Calculated properties

- tetragonal lanthanum fluoride selenide: RS-DDH theoretical bandgap energy 2.25 eV; vs measured: band gap 2.3 eV (powder, diffuse reflectance)
- Na₂Pd₃O₄ [#71]: HSE06 theoretical bandgap energy 1.96 eV
- beta-gallium(III) selenide, (001) biaxial strain, ε = -0.8%: r²SCAN+rVV10 theoretical bandgap energy 1.66 eV; vs measured: unstrained Ga2Se3 (β, Cc): band gap 1.98 eV (300 K, electrical)
- Zn₃HgW₂O₈ [#1]: HSE06 theoretical bandgap energy 2.09 eV